Li4MoFe3P4 in Amm2 / DFT-PBE / cell length a: 3.678 angstrom / unit-cell edge length b: 7.500 angstrom / unit cell dimension c: 12.27 angstrom / density: 4.073 g/cc / avg. NN distance rNN: 2.383 angstrom
tetragonal BaNiSnTe4 in I-4, +1.5% equibiaxial strain in (001), other strain components zero / vdW-DF / mean density of states in a window of roughly ±0.2 eV centred on EF: 0.451 states/eV per atom
YNi5 in P6/mmm / DFT-PBEsol / density: 8.127 g/cc / avg. NN distance rNN: 2.458 angstrom / cell length a: 4.809 angstrom / unit cell dimension c: 3.901 angstrom / avg. NN distance at the Y site (18 neighbors): 2.990 angstrom; vs lab value: density = 7.76 g/cm³ (CaCu5 type, X-ray density from lattice constants), a = 4.892, c = 3.975 Å
BiIn2GaO6 in R3 / DFT (r2SCAN) / formation energy from the elements: -1.67 eV/atom
tetragonal Pb2GaNbO6 in P4/mmm, biaxially strained by -0.5% in the (100) plane / DFT-PBE (remark: doubtful) / electron band mass: 0.41 m_e
RuCuAl in F-43m / rSCAN / formation energy from the elements: 0.19 eV/atom
monoclinic GeSb2S2Te2 in Cm / DFT (LDA) / min. optical phonon freq. at Γ (imag. as negative): -105.8 cm^-1
Co3PtPdNi in Pmm2 / DFT-PBEsol / mean density of states in a window of roughly ±0.2 eV centred on EF: 1.180 states/eV per atom / spin polarisation of the electronic states near the Fermi level: -72.68 % / highest spin magnetic moment among all atomic sites: 1.823 μ_B
rhombohedral lead metaniobate in R3, biaxially strained by +1% in the (0001) plane / DFT-PBEsol (remark: doubtful) / electron band mass: 5.65 m_e
orthorhombic Pb2InVO6 in Pmm2, biaxially strained by +1% in the (001) plane / rev-vdW-DF2 / computed minimum direct band gap: 1.312 eV
monoclinic AgCu2Sn in Pm, under uniaxial strain of -0.8% in the [010] direction / DFT (LDA) / cell length a: 4.803 angstrom / unit-cell edge length b: 4.288 angstrom / unit cell dimension c: 5.762 angstrom / density: 9.901 g/cc / avg. NN distance rNN: 2.626 angstrom / minimum distance from Cu to its nearest neighbors: 2.558 angstrom
trigonal NbSnS3Se in P3m1 / PBE+D3(BJ) / mean density of states in a window of roughly ±0.2 eV centred on EF: 0.381 states/eV per atom
monoclinic InGaAl2P4 in Pm, Pm atomic arrangement with 46% mixed pairs / PET-OMat-S (machine-learned potential) / ΔE relative to the Pm ordered structure (62% unlike pairs): 1.454 meV atom⁻¹
cubic BaLaTi2O6 in Fm-3m / DFT (LDA) / bulk modulus B0: 207 GPa
orthorhombic ZrMnSn2 in Pmm2, NM calculation / DFT-PBE (remark: doubtful: it includes the strain energy of another functional's geometry) / ΔE vs. FM start: 612.3 meV per Mn atom
monoclinic TaW7 in C2/m, biaxially strained by -0.75% in the (001) plane / EAM (force field) / volume: 15.9 Å³ per atom